| compound | space group | system | measured | theory | remark | result |
|---|---|---|---|---|---|---|
| Nb5CN4 | I4/m | neutral Nb vacancy (next to 1 C and 5 N), 30-atom cell | - | r²SCAN | - | density of states within about 0.4 eV of the Fermi level 0.331 states/eV per atom |
| In2AlSb2As | Imm2 | - | - | GGA-PBE | doubtful: the gap is so narrow that the bands may be crossed or inverted | theoretical band gap 0.08 eV |
| Bi3SbTe6 | Cm | isolated sheet, 2 layers | - | r2SCAN+D4 | - | mean electron mass 0.10 electron masses |
| Hf3SnO8 | Immm | Bi substituting for Hf (site 1 of 2), 1 in 6 | - | r²SCAN | - | lattice constant a 6.503 Å; lattice constant b 6.832 Å; lattice constant c 6.860 Å; mean distance from the doped site to its 6 nearest neighbours 2.200 Å; change in volume per atom 2.775 % |
| Li2ScBiS4 | C2/m | - | - | r2SCANh | - | theoretical band gap 2.39 eV |
| ZrGa2-type TiAl2 | - | (100) facet, 7.8 Å film | - | LDA | - | theoretical band gap 0.00 eV |
| rock-salt hafnium nitride | - | neutral interstitial H atom, 32-atom cell | - | LAK | - | density of states within about 0.4 eV of the Fermi level 0.270 states/eV per atom |
| AuCu3-type YSn3 | Pm-3m | (111) facet, 8.1 Å film | - | r²SCAN | - | density of states within about 0.2 eV of the Fermi level 0.425 states/eV per atom |
| AgBiPCl | R3m | isolated sheet, 1 layer | - | rev-vdW-DF2 | - | theoretical band gap 0.27 eV |
| blue gold (AuIn2) | - | - | - | AM05+SOC | - | density of states within about 0.4 eV of the Fermi level 0.343 states/eV per atom |
| B1 lithium hydride | - | (001) facet, 22.1 Å film | - | GGA-PBE | - | electron affinity 1.70 eV |
| ZrTa4C5 | R-3m | - | - | GGA-PBE | - | lattice constant a 3.194 Å; lattice constant c 39.17 Å |
| Ni3Fe | Pmmn | (100) facet, 4.0 Å film | - | GGA-PBEsol | - | surface energy 2.33 J/m² |
| CoCu | R-3m | (11-20) facet, 7.4 Å film | - | GGA-PBEsol | - | mean distance to the nearest neighbour 2.378 Å; distance between the film's outermost nuclei 6.160 Å; shortest distance between two atoms 2.307 Å |
| InGa2N3 | P63mc | substitutional C impurity at the N site (next to 1 Ga and 3 In), 1 in 18 | - | GGA-PBEsol | - | lattice constant a 3.289 Å; lattice constant c 16.32 Å; mean distance from the doped site to its 4 nearest neighbours 2.068 Å; change in volume per atom 0.394 % |
| ScIn2AlGa2N6 | Cm | - | - | GGA-PBE | - | bulk modulus 149 GPa |
| Ti4CdAlC2 | P-6m2 | neutral C-on-Al antisite, 32-atom cell, from the pure elements | - | MACE-MPA-0 (machine-learned potential) | - | defect formation energy 3.45 eV |
| chromia | R-3c | substitutional Mn impurity at the Cr site, 1 in 16 | - | GGA-PBEsol | doubtful: two programs disagree under PBEsol | largest spin moment on one atom 2.137 μB |
| W3Se5S | - | substitutional Sb impurity at the Se site (site 2 of 3) in a sheet, 1 in 20 | - | GGA-PBEsol | doubtful | substitution energy 2.19 eV |
| titanium ditelluride | Fd-3m | (001) facet, 5.4 Å film | bulk TiTe2 (P-3m1): band gap = 0 eV (metallic, no gap) | GGA-PBE | - | theoretical band gap 0.00 eV |
| anatase-type ZrO2 | I41/amd | (110) surface, 8.5 Å film | ZrO2 (amorphous): mean surface energy = 0.7 J/m² (surface enthalpy, derived from calorimetric data) | rigid-ion Morse (force field) | - | surface energy 2.66 J/m² |
| HfSn3Se8 | P-3m1 | isolated sheet, 2 layers | - | HSE06@PBE | - | theoretical band gap 0.81 eV |
| L12 La3In | Pm-3m | neutral La vacancy, 32-atom cell | - | r²SCAN | - | density of states within about 0.4 eV of the Fermi level 1.176 states/eV per atom |
| InGaAlAs3 | - | thin (11-20)-oriented layer, about 8 Å thick (on the ordered crystal's own axes), with P for the outermost As | - | HSE06@PBE | - | theoretical band gap 1.74 eV |